a search for surface states (r2SCAN) run on normal spinel Mg2SnO4 (remark: may differ on a face or cut of like energy; a learned potential puts a cut that couldn't be used 0.15 J/m² lower) finished: calculated reach of empty surface states into the gap = 0.00 eV, calculated reach of filled surface states into the gap = 1.40 eV, calculated part of the gap that surface states fill = 1.40 eV
DFT (r2SCAN) run on ordered Ga0.5Al0.5O(101) in Ima2, No. 46 finished: surface energy = 0.8 J/m²
DFT (r2SCAN) run on AuSiP in R3m finished: density = 6.98 g/cm³, energy above competing phases = -115 meV/atom, cohesive energy = 4.06 eV/atom
DFT (r2SCAN) run on Hf4NbN5 in R-3m finished: volume = 12 Å³ per atom
DFT (r2SCAN) run on NpSc5Ru6 in Cmmm, No. 65 finished: density = 8.87 g/cm³, energy above competing phases = -42 meV/atom, cohesive energy = 5.79 eV/atom, states at Fermi level = 0.51 per eV per atom
hybrid DFT (HSE06) run on Ba2GeS4 in Pnma, No. 62 finished: calculated least direct gap = 3.38 eV
r2SCAN+rVV10, against HSE06's band edges run on Ba3TaAs3O in Pnma, No. 62, substitutional K impurity at the Ba site finished: defect's deepest level, from the nearer band edge = 0.24 eV, defect's acceptor level, above the valence-band top = 0.24 eV
DFT (r2SCAN) run on Li4CdO3 in R-3m, No. 166 finished: density = 4.20 g/cm³, energy above competing phases = 1 meV/atom, cohesive energy = 3.79 eV/atom
DFT (r2SCAN) run on Ruddlesden-Popper Ba2SnO4 in I4/mmm, No. 139 finished: electronic permittivity by r2SCAN = 3.99
GW (G0W0@r2SCAN) run on brannerite-type ZnV2O6, start: r²SCAN finished: calculated band gap = 4.0 eV; vs experimental value: band gap = 2.09 eV (powder, diffuse reflectance)
DFT (r2SCAN) run on Ba2Ag12In7 in P-6 finished: volume = 22 Å³ per atom
hybrid DFT (HSE06) run on trigonal ZrMo2O8 in P-31c, No. 163 finished: calculated band gap = 4.5 eV